Computed values

Calculations on manganochromite (MnCr2O4) with r2SCAN+U yield an elastic shear modulus of 71 GPa and a Young's modulus of 189 GPa. Calculations on AgZn2BO4 (Pmn21, no. 31) with r2SCAN meta-GGA yield an elastic shear modulus of 53 GPa and a Young's modulus of 142 GPa. Calculations on the NiZnAl4 (110) surface (I4/mcm, no. 140) (without spin polarization) with r2SCAN meta-GGA yield a surface energy γ of 1.18 J m⁻². Calculations on the marcasite FeTe2 (101) surface (Pnnm, no. 58) (without spin polarization) with r2SCAN meta-GGA yield a surface energy γ of 0.66 J m⁻². Calculations on the MnFeGa2 (112) surface (I4/mmm, no. 139) with r2SCAN+rVV10 yield a work function φ of 4.65 eV. With G0W0 from HSE06, we obtain for monoclinic AgO (start: HSE06) a minimum direct energy gap E_g from HSE06-based G₀W₀ of 1.24 eV and a G0W0 offset of the lowest direct gap above the band gap (HSE06 starting point) of 0.26 eV. With Meep, on r2SCAN with the gap of HSE06, we obtain for KMnCl3 (Pnma, no. 62) a 365 nm extinction ratio as a wire-grid polarizer of 0.0 dB and a wire grid polarizer transmission (365 nm) of 96 %. With r2SCAN+rVV10, we obtain for Sc3Bi2Te (C2/m, no. 12) a V/N of 26.3 Å³ per atom. Calculations on ErOBr (P4/nmm) with r2SCAN+rVV10 yield a κ_L along the highest-κ direction at room temperature (r2SCAN, BTE) of 9.58 W/m-K. With r2SCAN meta-GGA, we obtain for Mn2Fe3Al4 (I4/mmm, no. 139) a density ρ of 5.48 g/cc, an energy above the lowest-energy combination of other phases of 55 meV per atom, a cohesive energy of 4.09 eV atom⁻¹ and a N(E_F) of 0.55 per eV per atom. Calculations on ZrSnO4 (P2/c, no. 13) with r2SCANh, of the electrons alone, at long wavelengths yield a refractive index anisotropy (Δn) of 0.066 and a refraction index of 2.043. Calculations on GaAl3N4 (Pm, no. 6) with r2SCAN meta-GGA yield a V/N of 10.7 Å³ per atom. Calculations on Ti2InC (P63/mmc, no. 194) with r2SCAN meta-GGA yield a formation energy per atom of -0.79 eV atom⁻¹. With r2SCAN+U, we obtain for FePtSbO6 (P-31c, no. 163) a K_0 of 192 GPa. Calculations on Mg6SiO8 (Fm-3m, no. 225) with r2SCANh yield a V/N of 9.5 Å³ per atom. With r2SCAN+rVV10, we obtain for BaAu2SiSe4 (C2221, no. 20) a V/N of 26.6 Å³ per atom. With r2SCAN, from the optical spectrum, we obtain for Sc4CoNi2 (R-3m) an ω_p,intra of 3.42 eV. With r2SCAN meta-GGA, we obtain for TaSb3O8 (P-1, no. 2) a density ρ of 7.01 g/cc, an energy above the lowest-energy combination of other phases of 1 meV per atom and a cohesive energy of 5.15 eV atom⁻¹. Calculations on SiS2 (P21/c, no. 14) with rev-vdW-DF2 yield a magnetic moment per atom of 0.00 μ_B/atom. With r2SCAN meta-GGA, we obtain for the Ca4SnS5 (112) surface (I4/mmm, no. 139) a surface energy γ of 0.46 J m⁻². Calculations on thortveitite-type In2Si2O7 (temperature: 300, mass of: In, mass: 16.0) with Boltzmann equation in r2SCAN, with In's mass set to 16 yield a coherence fraction κ_C/(κ_P + κ_C) at room temperature from r2SCAN BTE calculations with one element's mass modified of 3.64 %, a 4-phonon to total scattering rate ratio τ_4ph⁻¹/τ_tot⁻¹ for heat-carrying modes with one element's mass rescaled (phonon BTE, r2SCAN, 300 K) of 11.8 %, a κ-weighted median phonon MFP at room temperature with mass substitution on one element (Boltzmann transport, r2SCAN meta-GGA) of 67.9 nm, a BTE-calculated LTC along the a axis at room temperature using r2SCAN with one element assigned a different mass of 13.20 W/m-K, a phonon thermal conductivity along the b axis at room temperature from r²SCAN Boltzmann transport calculations with the mass of one atomic species modified of 12.58 W/m-K and a phonon thermal conductivity in the c direction at room temperature from the BTE with r2SCAN force constants and one element assigned a different mass of 15.98 W/m-K. Calculations on BaFeF4 (Cmc21) with Boltzmann equation in r2SCAN+U yield a mean fractional linewidth ⟨Γ/ω⟩ at room temperature from the r2SCAN+U phonon Boltzmann equation of 9.57 %. Calculations on RbSb2Se4 (P-1, no. 2) with HSE06 hybrid DFT yield a theoretical smallest direct gap of 1.98 eV. Calculations on Lu2Te3 (Fddd) with r2SCAN meta-GGA yield a magnetic moment per atom of 0.00 μ_B/atom. Calculations on BaCu2Sn2 (C2/m, no. 12) with r2SCAN+rVV10, for the best-conducting or the mean polarisation (remark: above a zero of ε1 at 1.44 eV that is too damped to count) yield an E_pl of the lowest plasmon mode (best-conducting or average polarization) of 11.90 eV. Calculations on Zn3V2O8 (Cmce) with DD-r2SCANH with spin-orbit coupling yield a theoretical electronic band gap of 5.07 eV. Experimentally, it has a band gap of 2.96 eV (powder, UV-vis absorption edge with integrating sphere). Calculations on the (010) surface of Ca3Zn3Ga2 (Cmcm) with r2SCAN meta-GGA yield a work function φ of 2.65 eV. With r2SCAN meta-GGA, we obtain for L12 VRh3 a ρ_ph(300 K) along the best-conducting direction (r2SCAN, SOC-corrected where applicable) of 10.46 μΩ-cm. Calculations on Hf3SiC (Cmcm, no. 63) with the RPA on the rivals' mixture (on r2SCAN's orbitals) yield an E_RPA(compound) − E_RPA(competing phases) of 46 meV per atom. With HSEsol, we obtain for PbTi2O6 (Pbcn, no. 60) a theoretical smallest direct gap of 3.61 eV, a density ρ of 6.77 g/cc and an energy above the lowest-energy combination of other phases of 18 meV per atom. Calculations on Pb7TiO16 (Immm) with HSE06 hybrid DFT yield a theoretical electronic band gap of 1.02 eV. With G0W0 with spin-orbit coupling, we obtain for TlIBr2 (R-3m, no. 166) a theoretical electronic band gap of 3.07 eV.